DFT results

Formula, Space group, Case, observed, Method, Remark, Result
tetragonal ScGaAlN3, "I4mm, #107", +3% uniaxial deformation along [110], -, PBE, doubtful, m_e* 0.30 m₀
Cu2O, Pn-3m, -1.5% biaxial strain in the (001) plane, unstrained Cu2O (Pn-3m): band gap = 2.16 eV, PBE0, -, calculated bandgap energy 2.84 eV
monoclinic Ti2NbMoC4, "P2/m, #10", -, -, r2SCAN, -, density 6.601 g/cm³; average nearest-neighbor distance 2.177 angstrom; lattice constant a 5.348 angstrom; unit-cell parameter b 3.086 angstrom; lattice parameter c 5.376 angstrom; conventional unit cell angle β 109.4 degrees
CsCl-type ruthenium aluminide, -, "under biaxial strain of +2.4% in the (001) plane, other dimensions fixed", -, r2SCAN, -, density of states within about 0.2 eV of the Fermi energy 0.802 states/eV per atom; Fermi velocity averaged over the Fermi surface 5.492 10⁵ m/s; strain energy E_s 21.73 meV per atom; average in-plane stress (tensile positive) 10.70 GPa
LiGaSSe, -, two-dimensional structure, -, PBEsol, doubtful, ionization potential (IP) 5.70 eV
Sc2ZnSiO6, P-6m2, -, -, MACE-MPA-0 (machine-learned potential), -, V/N 11.5 A^3/atom
hexagonal lithium indium oxide, "P63/mmc, #194", -, -, PBEsol, -, enthalpy of formation -1.70 eV per atom
Mg3CTe, Pm-3m, +1.2% biaxial strain in the (001) plane, -, PBEsol, without LO-TO splitting, maximum zone-center phonon frequency (no LO-TO splitting) 543 1/cm
cubic hafnium silicate, "F-43m, #216", -, "HfSiO4 (I41/amd): formation enthalpy = -2050 kJ/mol (powder, 298 K, drop solution calorimetry)", PBEsol, -, enthalpy of formation -2.98 eV per atom
rhombohedral C3Si5, "R3m, #160", -, -, GFN1-xTB (tight binding), -, density of states within about 0.2 eV of the Fermi energy 0.136 states/eV per atom
trigonal TaNb2WC2, "P3m1, #156", "biaxial ε_∥ = -1%, (0001) plane", -, PBE, -, density of states within about 0.4 eV of the Fermi energy 0.388 states/eV per atom; strain energy E_s 4.518 meV per atom; average in-plane stress (tensile positive) -5.275 GPa
HfVN2, P-6m2, -, -, PET-OMat-S (machine-learned potential), -, arithmetic mean of the Voigt and Reuss shear moduli 122.6 GPa; Hill Young's modulus E_H 319.5 GPa; elastic stiffness c11 461.4 GPa; elastic stiffness c12 144.9 GPa; elastic stiffness c13 175.0 GPa; elastic stiffness c33 539.2 GPa
cubic PbSrSn2O6, "Fm-3m, #225", -, -, PBE, -, enthalpy of formation -1.75 eV per atom
hexagonal Na3Cl2I, "P-6m2, #187", -, -, optB88-vdW, -, hole effective mass (harmonic mean over directions) 0.695 m₀
trigonal PbSi2CGe2, "P3m1, #156", -, -, PET-MAD-S 1.6 (machine-learned potential), -, K_0 79 GPa
monoclinic Al2TaNbSe8, "C2/m, #12", constrained to the V2TaNbSe8 lattice, -, PBEsol, -, calculated bandgap energy 0.00 eV
trigonal PtAsF, "P3m1, #156", 2 GPa, -, rev-vdW-DF2, -, lattice constant a 3.433 angstrom; lattice parameter c 4.764 angstrom; density 9.868 g/cm³; average nearest-neighbor distance 2.407 angstrom; average As-site bond length (3 nearest neighbors) 2.421 angstrom
cubic Nd2V2O7, "Fd-3m, #227", -, -, PBEsol, -, V/N 11.7 A^3/atom
Pb2SnTiO6, P4/mmm, -, -, PBEsol, doubtful: it includes the strain energy of another functional's geometry, enthalpy of formation -1.87 eV per atom
CrTaO4, I41md, -, -, PBE+U, -, V/N 11.3 A^3/atom
monoclinic Mg2HgZnS4, "Cm, #8", -, -, MACE-MPA-0 (machine-learned potential), without LO-TO splitting, maximum zone-center phonon frequency (no LO-TO splitting) 351 1/cm
trigonal ordered In0.5Al0.5N, "P3m1, #156", "biaxial ε_∥ = -3%, (0001) plane", "In0.5Al0.5N (alloy, wurtzite, P63mc): optical gap = 2.56 eV (film, sputtered on sapphire, degenerate n-type 10^20-10^21 cm-3, Burstein-Moss shifted)", HSE06, -, calculated bandgap energy 0.92 eV
BaMg4, I4/mmm, on the lattice of BaAl4, -, PBE, -, calculated bandgap energy 0.00 eV
hexagonal NbMo3N4, "P-6m2, #187", -, -, revPBE, -, N(E_F) 0.329 states/eV per atom
2H-silver, -, -0.5% uniaxial deformation along [0001], -, SCC-DFTB (tight binding), -, density of states within about 0.2 eV of the Fermi energy 0.354 states/eV per atom; Fermi velocity averaged over the Fermi surface 10.71 10⁵ m/s; strain energy E_s 0.073 meV per atom; uniaxial stress (tension positive) -0.426 GPa
cubic LaAlO3, Pm-3m, +1.5% biaxial strain in the (110) plane, unstrained LaAlO3 (perovskite): band gap = 5.6 eV (d-state bandgap), HSE06@PBE, -, calculated bandgap energy 4.98 eV
trigonal ScGa4AlN6, "P3m1, #156", -, -, PET-OMAD-S (machine-learned potential), -, lowest optical phonon frequency at Γ (imaginary shown as negative) 60.29 1/cm
monoclinic K3TaNb2O9, "Cm, #8", -, -, PBEsol, -, enthalpy of formation -2.68 eV per atom
Sn3Se2Te, P-3m1, -, -, MS2, doubtful: it includes the strain energy of another functional's geometry, enthalpy of formation -0.35 eV per atom
trigonal InGa2AsSb2, "P3m1, #156", strained +1.5% in shear between [0001] and [1-100], -, PBEsol, -, average nearest-neighbor distance 2.616 angstrom; smallest first-neighbour distance of arsenic 2.582 angstrom; first-shell As bond distance (max.) 2.624 angstrom
K3Cd2Cl7, I4/mmm, -, -, r2SCAN, doubtful, hole effective mass (harmonic mean over directions) 4.746 m₀
orthorhombic CdPb3STe3, "Pmm2, #25", -, -, PBE, -, density 5.640 g/cm³; average nearest-neighbor distance 2.864 angstrom; lattice constant a 4.985 angstrom; unit-cell parameter b 9.513 angstrom; lattice parameter c 7.134 angstrom; average Pb-site bond length (4 nearest neighbors) 3.068 angstrom